Calculated properties

InAl11 (Amm2) | r2SCAN | near-Fermi-level density of states (DOS, window half-width ≈ 0.4 eV): 0.371 states/eV per atom
Fe3CoPt8 (P2/m) | r2SCAN (remark: not the ground state) | near-Fermi-level density of states (DOS, window half-width ≈ 0.4 eV): 0.613 states/eV per atom | spin polarisation in the vicinity of the Fermi level: -22.60 % | highest spin moment of any atom: 3.484 Bohr magnetons
TiCoCu2Al8 (P422) | RPBE | near-Fermi-level density of states (DOS, window half-width ≈ 0.4 eV): 0.460 states/eV per atom
AlB2Sb3 (P-6m2) | LDA | near-Fermi-level density of states (DOS, window half-width ≈ 0.4 eV): 0.320 states/eV per atom
EuPb3 (P4/mmm) | r2SCAN (remark: doubtful) | near-Fermi-level density of states (DOS, window half-width ≈ 0.4 eV): 0.713 states/eV per atom
ordered Sn0.5Ge0.5 (Pm), +3.38% [010]/[001] shear strain | PBE | near-Fermi-level density of states (DOS, window half-width ≈ 0.4 eV): 0.086 states/eV per atom
Hf2ZrNbO8 (R3m) | r2SCAN (remark: doubtful) | near-Fermi-level density of states (DOS, window half-width ≈ 0.4 eV): 0.328 states/eV per atom
ThGa (Pnma) | rVV10+SOC | near-Fermi-level density of states (DOS, window half-width ≈ 0.4 eV): 0.926 states/eV per atom
Y3Ga8 (Immm) | r2SCAN+rVV10 | near-Fermi-level density of states (DOS, window half-width ≈ 0.4 eV): 0.263 states/eV per atom
Ni3Sn2 (Pnma), -1% biaxial strain parallel to (001) | PBEsol | near-Fermi-level density of states (DOS, window half-width ≈ 0.4 eV): 0.550 states/eV per atom | energy difference ΔE with respect to the unstrained lattice: 2.605 meV/atom | average in-plane stress (tensile positive): -2.896 GPa
VTaNbC3 (C2/m), C2/m order with 67% unlike pairs | PBEsol | near-Fermi-level density of states (DOS, window half-width ≈ 0.4 eV): 0.392 states/eV per atom
FeVO4 (Immm) | PBE | near-Fermi-level density of states (DOS, window half-width ≈ 0.4 eV): 0.705 states/eV per atom | spin polarisation in the vicinity of the Fermi level: 1.68 % | highest spin moment of any atom: 1.615 Bohr magnetons [experiment: FeVO4 (P-1): ordered moment 4.51 μB (for Fe, the largest of three sites, along the ellipse's major axis, at 2 K, by neutron diffraction)]
MnTe (Cmcm) | rVV10 | near-Fermi-level density of states (DOS, window half-width ≈ 0.4 eV): 0.668 states/eV per atom | highest spin moment of any atom: 3.667 Bohr magnetons [experiment: MnTe (NiAs type, P63/mmc): ordered moment 5 μB (for Mn)]
PdNi7Si8 (Pm), -1% biaxial strain parallel to (010) | PBE | near-Fermi-level density of states (DOS, window half-width ≈ 0.4 eV): 0.292 states/eV per atom | energy difference ΔE with respect to the unstrained lattice: 1.140 meV/atom | average in-plane stress (tensile positive): -1.303 GPa
ordered Ta0.5Nb0.5W (P2/m) | WC | near-Fermi-level density of states (DOS, window half-width ≈ 0.4 eV): 0.688 states/eV per atom
Zr4RuPt3Si4 (Pm) | WC | near-Fermi-level density of states (DOS, window half-width ≈ 0.4 eV): 0.520 states/eV per atom
AgAl5 (Pmmn), P = 1.5 GPa | WC | near-Fermi-level density of states (DOS, window half-width ≈ 0.4 eV): 0.396 states/eV per atom
Zr3Ti2Si3 (P6_3/mcm) | PBEsol | near-Fermi-level density of states (DOS, window half-width ≈ 0.4 eV): 0.581 states/eV per atom
D024 HfPd3 (P6_3/mmc) | LDA (VWN) | near-Fermi-level density of states (DOS, window half-width ≈ 0.4 eV): 0.154 states/eV per atom
Cu3Au2Ag3Sn4 (P2/m) | PBE | near-Fermi-level density of states (DOS, window half-width ≈ 0.4 eV): 0.360 states/eV per atom
MgAl (Fd-3m) | MS2 | near-Fermi-level density of states (DOS, window half-width ≈ 0.4 eV): 0.424 states/eV per atom
V3Hf2Ta3C8 (Pm), +3% biaxial strain in the (100) plane, other dimensions held | PBEsol | near-Fermi-level density of states (DOS, window half-width ≈ 0.4 eV): 0.492 states/eV per atom | energy difference ΔE with respect to the unstrained lattice: 41.37 meV/atom | average in-plane stress (tensile positive): 19.09 GPa
Ti8Al4CN3 (P2/m) | PBE (remark: doubtful: the average over energy may be far from the value at the Fermi level itself, and can even change the other way) | near-Fermi-level density of states (DOS, window half-width ≈ 0.4 eV): 0.446 states/eV per atom
Zr3Mo2Si3 (P6_3/mcm) | PBE | near-Fermi-level density of states (DOS, window half-width ≈ 0.4 eV): 0.582 states/eV per atom